Computed values

DFT-PBEsol run on TmRh2P2 (P-3m1) finished: mean linear thermal expansion at 300 K in the full quasi-harmonic approximation by PBEsol = 8.2 10⁻⁶/K, absolute value of the mean linear thermal expansion at 300 K by PBEsol = 7.9 10⁻⁶/K
DD-RSH-CAM with spin-orbit coupling run on MgIn2Se2S2 (R-3m) finished: computed band gap = 2.6 eV
DFT-r2SCAN run on orthorhombic RbLiCl₂ (Cmcm) (remark: without LO-TO splitting) finished: top optical phonon = 381 cm⁻¹
r²SCAN+D4 run on trigonal Bi₂Si₂Se₃I₂ (P-3m1) finished: volume = 31 Å³ per atom
DFT-r2SCAN run on monoclinic RbLiCdO₂ (C2/m) finished: density = 4.85 g/cm³, energy above competing phases = 0 meV/atom, cohesive energy = 3.29 eV/atom
DFT-r2SCAN run on tetragonal Na₃TmTl₄ (I-4m2) (remark: 4f moments left out) finished: net moment = 0.0 μB per atom
DFT-r2SCAN run on monoclinic Ga₂SiO₅ (P2₁/m) finished: static permittivity = 8
DFT-r2SCAN run on tetragonal CsIn₄SbAs (I-4m2), non-spin-polarized finished: density = 5.19 g/cm³, states at Fermi level = 0.352 per eV per atom
DFT-r2SCAN run on Chevrel phase CaMo₆S₈ finished: density = 5.18 g/cm³, energy above competing phases = -17 meV/atom, cohesive energy = 4.98 eV/atom, states at Fermi level = 0.68 per eV per atom
r²SCAN+rVV10 run on orthorhombic Lu₂MgCd₃ (Pmm2) finished: width of the hyperbolic range of photon energy = 0.00 eV, chroma C* = 8, lightness L* = 76, redness a* = 8, yellowness b* = -1, least plasma energy over polarisations = 4.68 eV
DFT-r2SCAN run on orthorhombic SrOsB₄ (Cmmm) finished: energy of formation = -0.2 eV per atom
DFT-r2SCAN run on WNiB2 (Pnma), (001) surface, no spin finished: work function = 5.0 eV
DFT-r2SCAN run on tetragonal La₂O₂BrCl (P4mm) finished: net moment = 0.0 μB per atom
DFT-r2SCAN run on hexagonal BaPd₃Zn₂ (P6/mmm) finished: resistivity at 300 K of a square wire 8 nm wide in r2SCAN = 10.4 μΩ cm
r²SCAN+rVV10 run on trigonal LiLaS₂ (P3m1) finished: net moment = 0.0 μB per atom
DFT-r2SCAN run on VWO5(OH) (P1) finished: density = 5.42 g/cm³, energy above competing phases = 42 meV/atom, cohesive energy = 5.68 eV/atom
r²SCAN+rVV10 run on tetragonal AgHg₂AsI₂ (I-42d) finished: computed least direct gap = 0.32 eV
r²SCAN+rVV10 run on Ca2Ir2Ge (Immm) finished: net moment = 0.0 μB per atom
r²SCAN, for the best-conducting or the mean polarisation run on Y3Mg3Pt4Au2 (P-3m1) (remark: above a zero of ε1 at 3.08 eV that is too damped to count) finished: energy of the lowest plasmon for the best-conducting or the mean polarisation = 12.46 eV
DFT-r2SCAN run on tetragonal CaPt₂Al₂ (P4/nmm) finished: energy of formation = -1.1 eV per atom
r²SCAN+rVV10 run on Fe2P-type barium diiodide finished: volume = 41 Å³ per atom [lab value: BaI2 (Pnma): volume 42.18 Å³/atom (diffraction)]
DFT-PBEsol run on Au4Sn5 (I4/m), wavelength: 633, thickness: 10 finished: least plasma energy over polarisations = 4.73 eV, reflectance at 633 nm = 72 %, plasmonic quality −ε1/ε2 at 633 nm = 0.69, lightness L* = 88, redness a* = 0.00, yellowness b* = 1
DFT-r2SCAN run on orthorhombic Ru₇GaSi₅P (P2₁2₁2₁) finished: energy of formation = -0.6 eV per atom
r²SCAN+rVV10 run on hexagonal CaHg₂ (P6/mmm) finished: energy of formation = -0.5 eV per atom [lab value: CaHg2 (phase not stated): formation enthalpy -169 kJ/mol, or -0.584 eV/atom (298 K, Knudsen effusion mass spectrometry)]
DFT-HSE06 run on cubic NaTl₂BiF₆ (Fm-3m) finished: electronic permittivity = 2.72, lowest optical vibration at Γ = -76 cm⁻¹, highest vibration at Γ, with the longitudinal shift = 467 cm⁻¹
a learned potential, on a structure that the potential relaxed and DFT didn't run on rhombohedral Li₂Zr₂NbN₄ (R-3m) finished: volume by a learned potential, on a structure that it relaxed and DFT didn't = 10.48 Å³ per atom, formation energy by a learned potential, on a structure that it relaxed and DFT didn't = -1.373 eV per atom, energy above rivals by a learned potential, on a structure that it relaxed and DFT didn't = 36 meV per atom
a learned potential, harmonic, on a structure that the potential relaxed and DFT didn't run on Na3VO4 (Pnma) finished: lowest optical phonon at Γ (negative if imaginary) by a learned potential = 65 cm⁻¹, highest phonon at Γ without the LO shift by a learned potential = 915 cm⁻¹, lowest phonon among the waves that double the cell (negative if imaginary) by a learned potential = 51 cm⁻¹, top of the phonon spectrum by a learned potential = 946 cm⁻¹, mean phonon frequency by a learned potential = 327 cm⁻¹, ratio of the lowest phonon gap's upper edge to its lower (1 if there is no gap) by a learned potential = 1.11
r²SCAN+rVV10 run on In2TeSe2 (I41md) finished: energy of formation = -0.6 eV per atom
r²SCAN+rVV10 run on NaLiZn2Sb2 (P-4m2) finished: energy of formation = -0.4 eV per atom
HSE06+D3 run on Cd3ZrSe2Cl6 (P2) finished: computed least direct gap = 2.62 eV, density = 4.04 g/cm³, energy above competing phases = 34 meV/atom
r²SCAN+rVV10 run on orthorhombic titanium(IV) oxyhydroxide (Ima2) finished: computed band gap = 3.1 eV
r²SCAN+rVV10 run on monoclinic stannous iodide (C2/m) finished: density-of-states mass of the electrons = 0.452 mₑ, electron mass in the lightest direction = 0.26 mₑ, electron mass in the heaviest direction = 0.831 mₑ, electrons' distance to the next band at their edge = 0.52 eV, density-of-states mass of the holes = 1.077 mₑ, hole mass in the lightest direction = 0.512 mₑ